BN in Fmm2, #42, ε_[010] = +1%, uniaxial / HSE06@PBE / calculated direct gap Eg,dir 5.919 eV [expt.: BN (hexagonal (layered), P63/mmc): smallest direct gap 6.42 eV (film, 300 K, photocurrent excitation spectroscopy)]
ordered AlAs0.5Sb0.5 in R3m, #160, biaxially strained by +2% in the (11-20) plane, cell otherwise fixed / DFT (PBE) / calculated direct gap Eg,dir 0.176 eV
PtS in P4_2/mmc, #131, +1% (001) biaxial strain / HSE06@PBE / calculated direct gap Eg,dir 1.697 eV [expt.: unstrained PtS (P42/mmc): band gap 0.64 eV (thermal gap)]
BiSbTe3, two-dimensional (2D) nanosheet / PBE0@PBE / calculated direct gap Eg,dir 1.940 eV
delafossite CuAlO2 in R-3m / PW91+SOC / calculated direct gap Eg,dir 2.617 eV
ordered ZnS0.5Se0.5 in P-4m2, #115, ε_[001] = +1.2%, uniaxial / PBE0@PBE / calculated direct gap Eg,dir 3.219 eV
YSc2In2N5 in R-3m, #166 / PW91 / calculated direct gap Eg,dir 1.843 eV
zinc-blende PbTe in F-43m / hybrid DFT (HSE06) / calculated direct gap Eg,dir 1.657 eV [expt.: PbTe (rocksalt, Fm-3m): smallest direct gap 0.32 eV (300 K, direct)]
ZrHf2SSe5 in P3m1, -0.5% uniaxial strain along [0001] / HSE06@PBE / calculated direct gap Eg,dir 2.159 eV
MgSnN2 in R3m, #160, same cell size and shape as MgGeN2 / hybrid DFT (HSE06) / calculated direct gap Eg,dir 1.460 eV [expt.: unstrained MgSnN2 (alloy, Fm-3m): band gap 2.3 eV]
BaPbZr2O6 in P4/mmm, #123, at 5 gigapascals / HSE06@PBE / calculated direct gap Eg,dir 4.928 eV
LuCuNBr in P3m1, #156, same cell size and shape as LuCuNI / revPBE / calculated direct gap Eg,dir 1.818 eV
ordered Hf0.5Zr0.25Ti0.25O2 in P-42m, #111 / GLLB-SC / calculated direct gap Eg,dir 5.862 eV
ordered In0.25Ga0.75S in P3m1, #156 / PBE+D3(BJ) / calculated direct gap Eg,dir 1.262 eV
ZrHf3O8 in Cm / PW91 / calculated direct gap Eg,dir 4.426 eV
PbGe3Te4 in Pm, #6 / DFT (PBEsol) / calculated direct gap Eg,dir 0.584 eV
KBe2BO3F2 in R32, #155, ε_[11-20] = -1.6%, uniaxial / HSE06@PBE / calculated direct gap Eg,dir 7.962 eV [expt.: unstrained KBe2BO3F2 (R32): optical gap 8.43 eV (UV absorption edge)]
MgHfO3 in R3c, #161 / DFT (LDA) / calculated direct gap Eg,dir 5.047 eV
InGa5As6 in Pmm2, #25, +2.25% [001]/[100] shear strain / HSE06@PBE / calculated direct gap Eg,dir 0.871 eV
ordered GaP0.625As0.375 in Pm, #6, +0.5% (100) biaxial strain / HSE06@PBE / calculated direct gap Eg,dir 1.651 eV
α-quartz SiO2 in P3_121, #152 / HSE06@PBE / calculated direct gap Eg,dir 7.971 eV [expt.: SiO2 (P42/mnm): optical gap 8.75 eV (single crystal, 290 K, optical absorption threshold)]
HfZrGe2O8 in Cm, on the lattice of HfZrTi2O8 / HSEsol / calculated direct gap Eg,dir 5.276 eV
ordered KTa0.5Nb0.5O3 in R3m, #160 / DFT (LDA) / calculated direct gap Eg,dir 2.200 eV
NaYF4 in R-3m, #166 / SCAN / calculated direct gap Eg,dir 7.556 eV
ordered Sc0.6Ga0.2Al0.2N in Cm, #8 / DFT (PBEsol) / calculated direct gap Eg,dir 1.350 eV
ordered Sn0.75Ge0.25O2 in C2/m, #12, -3% (001) biaxial strain / DFT (PBEsol) / calculated direct gap Eg,dir 1.404 eV
Na3YF6 in Fm-3m, #225 / SCAN / calculated direct gap Eg,dir 6.047 eV
GaScBN3 in P3m1, #156 / B3LYP / calculated direct gap Eg,dir 3.959 eV
TiGeO4 in Cmmm / DFT (PBEsol) / calculated direct gap Eg,dir 1.150 eV
ScBiSb2Se6, two-dimensional (2D) nanosheet / GLLB-SC / calculated direct gap Eg,dir 2.087 eV
SnO2, two-dimensional (2D) nanosheet, -1% in-plane uniaxial strain perpendicular to the shortest lattice vector / hybrid DFT (HSE06) / calculated direct gap Eg,dir 5.011 eV
HfSiO4 in I4_1/amd, #141, +1.12% [100]/[001] shear strain / HSE06@PBE / calculated direct gap Eg,dir 7.651 eV